Computed values

r2SCAN gives SnSi4C5 (space group P3m1) (+3.38% shear deformation between [1-100] and [11-20]) a directionally averaged hole effective mass (harmonic mean) of 0.590 m_0.
GFN1-xTB (tight binding) predicts that rhombohedral graphite (C) (space group R-3m) has an average volume per atom of 9 Å^3/atom. As measured, C (R-3m) has a volume of 8.74 Å³/atom (diffraction).